Calculated properties

Compound & Symmetry & Case & experiment & Theory & Remark & Result \\
\hline
trigonal Mg₄Rh₂Ag₃ & P3̄m1 & - & - & mBEEF & - & density of states within about 0.2 eV of the Fermi level 0.303 states/eV per atom \\
InAs & - & C substituting for As, 1/16 substitution & - & PBEsol+D3(BJ) & doubtful: it includes the strain energy of another functional's geometry & substitution energy 2.87 eV \\
Au5Ga2Ge2 & C2/m & Si substituting for Ga, 1 in 6 & - & r2SCAN & - & lattice constant a 12.83 Å; lattice constant b 3.982 Å; lattice constant c 8.525 Å; mean distance from the doped site to its 10 nearest neighbours 2.862 Å; change in volume per atom 0.667 % \\
cubic KNa₂P & Fm3̄m & - & - & vdW-DF-cx & - & mean electron effective mass 0.13 electron masses \\
monoclinic LaPtGe₃ & P2/m & (110) facet, thickness t = 12.0 Å & - & MACE-MPA-0 (machine-learned potential) & doubtful: the cells may differ in a second way, such as a distortion that only some of them made, so their differences needn't come from the stated change & surface energy 0.83 J/m² \\
CsFeF4 & P4/nmm & - & - & GAM & not the ground state & formation energy -2.55 eV per atom \\
orthorhombic CuGeO₃ & - & Se substituting for Ge, doped with 12.5% selenium & - & optB86b-vdW+U & not the ground state & net spin moment of the cell 8 μB; largest spin moment on one atom 0.765 μB \\
3R-GaSe & - & - & band gap 2.0 eV & HSE06 & - & calculated widest gap near the Fermi level 1.622 eV; calculated gap between filled and empty levels 1.622 eV \\